{"formula": "SrCuInS3", "sg": "Cmcm", "xc": "r²SCAN+rVV10", "average volume per atom [Å³ per atom]": 20.5}
{"formula": "Ra(N3)2", "sg": "I422", "xc": "r²SCAN", "average volume per atom [Å³ per atom]": 18.4}
{"formula": "SrOHF", "sg": "P4/nmm, tetragonal", "xc": "r²SCAN+rVV10", "average volume per atom [Å³ per atom]": 11.5}
{"formula": "Gd2S3-type Sc2O3", "sg": "Pnma", "xc": "GGA-PBE", "average volume per atom [Å³ per atom]": 10.6, "observed": "Sc2O3 (Ia-3): volume = 11.80 Å³/atom (diffraction)"}
{"formula": "NaB2F7", "sg": "C2/c, monoclinic", "xc": "GGA-PBE", "average volume per atom [Å³ per atom]": 15.4}
{"formula": "Au2CrO6", "sg": "C2/c", "xc": "GGA-PBE", "average volume per atom [Å³ per atom]": 25.8}
{"formula": "V6O13", "sg": "C2/m, monoclinic", "xc": "r²SCAN", "average volume per atom [Å³ per atom]": 11.9, "observed": "volume = 11.49 Å³/atom (diffraction)"}
{"formula": "RbPbBrCl2", "sg": "P4/mbm", "xc": "r²SCAN+rVV10", "average volume per atom [Å³ per atom]": 34.5}
{"formula": "Sr2CoSbO6", "sg": "P-1", "xc": "GGA-PBE", "average volume per atom [Å³ per atom]": 12.9}
{"formula": "Al2GeAs2Te", "sg": "R3m", "xc": "r²SCAN", "average volume per atom [Å³ per atom]": 24.5}
{"formula": "CrCaCsF6", "sg": "F-43m, cubic", "xc": "r²SCAN", "average volume per atom [Å³ per atom]": 16.7}
{"formula": "VTiNaO5", "sg": "Pmn21, orthorhombic", "xc": "r²SCAN+rVV10", "average volume per atom [Å³ per atom]": 12.0}
{"formula": "FeN2", "sg": "Pnnm", "xc": "r²SCAN", "average volume per atom [Å³ per atom]": 8.0}
{"formula": "Cu2Cs7Cl11", "sg": "P-1, triclinic", "xc": "r²SCAN+rVV10", "average volume per atom [Å³ per atom]": 30.8}
{"formula": "Zn4Sm", "sg": "C2/m, monoclinic", "xc": "GGA-PBE", "average volume per atom [Å³ per atom]": 18.1}
{"formula": "AgPaO3", "sg": "I41/amd", "xc": "GGA-PBE", "average volume per atom [Å³ per atom]": 17.3}
{"formula": "GaLa2Ge2", "sg": "C2/c, monoclinic", "xc": "r²SCAN", "average volume per atom [Å³ per atom]": 24.5}
{"formula": "In2NF3", "sg": "I-42d, tetragonal", "xc": "HSE", "average volume per atom [Å³ per atom]": 12.5}
{"formula": "Fe2MnB3", "sg": "C2, monoclinic", "xc": "r²SCAN", "average volume per atom [Å³ per atom]": 8.2}
{"formula": "Li3Fe6Ge4", "sg": "P6/mmm", "xc": "r²SCAN", "average volume per atom [Å³ per atom]": 14.0}
{"formula": "HoNaRb2F6", "sg": "I4/m, tetragonal", "xc": "r²SCAN", "average volume per atom [Å³ per atom]": 17.0}
{"formula": "AgMn2LiAs2", "sg": "P4222, tetragonal", "xc": "HSE", "average volume per atom [Å³ per atom]": 19.4}
{"formula": "CrWB", "sg": "P-62m, hexagonal", "xc": "GGA-PBE", "average volume per atom [Å³ per atom]": 10.8}
{"formula": "MnTiCl5", "sg": "P2/c", "xc": "r²SCAN+U", "average volume per atom [Å³ per atom]": 25.2}